{"compound": "cubic perovskite CsCaH3", "system": "neutral calcium monovacancy, 40-atom cell", "method": "r2SCAN+D4", "theoretical maximum bandgap in the neighbourhood of the Fermi energy [eV]": 3.157, "theoretical highest occupied to lowest unoccupied eigenvalue gap [eV]": 0.000}
{"compound": "beta-InSe", "system": "tellurium on the selenium site, 1 in 16", "method": "DD-RSH-CAM", "theoretical maximum bandgap in the neighbourhood of the Fermi energy [eV]": 1.504, "theoretical highest occupied to lowest unoccupied eigenvalue gap [eV]": 1.504, "lab value": "InSe (P63/mmc): band gap 1.34 eV (as the energy of the lowest free exciton, at 17 K, by optical absorption, on a single crystal)"}